{"formula": "Ti2AlC MAX phase", "sg": "P63/mmc", "xc": "OFR2", "longitudinal sound speed cl [km s⁻¹]": 8.71, "vT [km s⁻¹]": 5.46, "θ_Debye [K]": 747, "expt.": "longitudinal speed of sound 8500 m/s (211 MAX phase), transverse speed of sound 5.423 km/s (polycrystal, resonant ultrasound spectroscopy), Debye temperature 741 K (polycrystal, from elastic constants, resonant ultrasound spectroscopy)"}
{"formula": "HfGeO4", "sg": "I41/a", "xc": "MS2", "rigidity modulus μ of the isotropic aggregate [GPa]": 102, "E (polycrystalline average) [GPa]": 268, "ν (polycrystalline)": 0.318, "elastic stiffness coefficient c11 [GPa]": 451, "elastic stiffness coefficient c12 [GPa]": 188, "elastic stiffness coefficient c13 [GPa]": 151}
{"formula": "intermetallic AuIn2", "sg": "Fm-3m, No. 225", "xc": "optB86b-vdW", "formation enthalpy [eV per atom]": -0.2, "expt.": "formation enthalpy -18 kcal/mol (298.15 K)"}
{"formula": "lanthanum copper oxysulfide", "sg": "P4/nmm, No. 129", "xc": "PBE0", "computed smallest direct band-gap energy Eg,dir [eV]": 3.70, "expt.": "band gap 3.14 eV (tetragonal, direct)"}